DFT results

YCu (space group Pm-3m) by DFT-LDA → V/N 19.3 Å^3/atom
Zr3SnC4 (space group #215) by GGA-PBEsol → V/N 16.1 Å^3/atom
HfZrO4 (space group P21/c) by GGA-PBEsol → V/N 12.6 Å^3/atom
In4P2AsSb (space group #6) by PET-OMat-S+D3(BJ) (machine-learned potential) → V/N 28.6 Å^3/atom
cuprite (Cu2O) by GGA-PBE → V/N 13.5 Å^3/atom [experimental value: volume 12.96 Å³/atom (diffraction)]
MoRu2IrO8 (space group Pm) by MACE-MPA-0 (machine-learned potential) → V/N 11.3 Å^3/atom
NiCuAl (space group #107) by GGA-PBEsol → V/N 11.7 Å^3/atom
CaF2 (space group #136) by PBEsol+D3(BJ) → V/N 15.3 Å^3/atom [experimental value: CaF2 (Fm-3m): volume 13.59 Å³/atom (298 K, diffraction)]
dwornikite (H2NiSO5) by MACE-MPA-0 (machine-learned potential) → V/N 9.8 Å^3/atom [experimental value: volume 9.50 Å³/atom (diffraction)]
HfPdSi (space group Pnma) by GGA-PBEsol → V/N 15.7 Å^3/atom [experimental value: volume 16.05 Å³/atom (diffraction)]
GaInN2 (space group #12) by GGA-PBEsol → V/N 11.0 Å^3/atom
YTeF (space group P4/nmm) by PET-MAD-S 1.6 (machine-learned potential) → V/N 20.8 Å^3/atom